DFT results

Ti2NiIrCu2Ga2 in P-4m2 by DFT (r2SCAN) => cell volume per atom 13.4 A^3/atom
Ni3Ga2S2 in R-3m by DFT (r2SCAN) => cell volume per atom 14.1 A^3/atom
La2MgIn in Fm-3m by DFT (r2SCAN) => cell volume per atom 31.1 A^3/atom
CsIn2Br4 in C2 by r2SCAN+rVV10 => cell volume per atom 36.5 A^3/atom
CsRbCl2F8 in I-4 by DFT (r2SCAN) => cell volume per atom 17.9 A^3/atom
K2PdI2Br2 in Pmm2 by r2SCAN+rVV10 => cell volume per atom 36.4 A^3/atom
C9H16N2O4S in P2_1 by r2SCAN+rVV10 => cell volume per atom 8.3 A^3/atom
strontium manganese trioxide (SrMnO3) in P6_3mc by r2SCAN+U => cell volume per atom 12.6 A^3/atom [observed: SrMnO3 (P63/mmc): volume 11.64 Å³/atom (diffraction)]
Fe2Cr3O12 in P2_1/c by r2SCAN+U => cell volume per atom 14.4 A^3/atom
Hf2RuPt5 in Pbam by DFT (r2SCAN) => cell volume per atom 15.8 A^3/atom
CoNiCuGe2 in Pmma by DFT (r2SCAN) => cell volume per atom 12.7 A^3/atom
GeCPH6Cl3 in P1 by r2SCAN+rVV10 => cell volume per atom 14.9 A^3/atom